We ran PBE on Pb$_2$ZrTiO$_6$ [Amm2] and found that its cell volume per atom is 14 Å³/atom.
We ran PET-MAD-S 1.6 (machine-learned potential) on CaHgP [P-62m] and found that its cell volume per atom is 22 Å³/atom.
When TiCoNiSi$_6$ [I4mm] is calculated with PBE, the cell volume per atom is 14 Å³/atom.
We ran MACE-MPA-0 (machine-learned potential) on TaNb$_2$Co$_8$Al [Cm] and found that its cell volume per atom is 12 Å³/atom.
When ordered Hf$_{0.5}$Ti$_{0.5}$Si$_2$ [P2/c] is calculated with PBEsol, the cell volume per atom is 15 Å³/atom.
We ran LDA on CdMg$_3$SeTe$_2$S [Pmm2] and found that its cell volume per atom is 28 Å³/atom.
When PdSi [P2$_1$3] is calculated with PBE, the cell volume per atom is 15 Å³/atom. When PdSi (Pnma) is measured, the volume is 14.51 Å³/atom (diffraction).
We ran PBEsol on ordered Hf$_{0.5}$Ti$_{0.5}$O$_2$ [I$\bar{4}$m2] and found that its cell volume per atom is 13 Å³/atom.
When NiAs-type CrSb is calculated with PET-OMat-S (machine-learned potential), the cell volume per atom is 21 Å³/atom. Experimentally, it has a volume of 19.88 Å³/atom (diffraction).
When Ba4BiP [Cmcm] is calculated with MACE-MPA-0 (machine-learned potential), the cell volume per atom is 41 Å³/atom.
When NaMnH4 [Cmmm] is calculated with PET-OMat-S (machine-learned potential), the cell volume per atom is 11 Å³/atom.
We ran PET-MAD-S 1.6+D3(BJ) (machine-learned potential) on TaVNb2O10 [P1] and found that its cell volume per atom is 13 Å³/atom.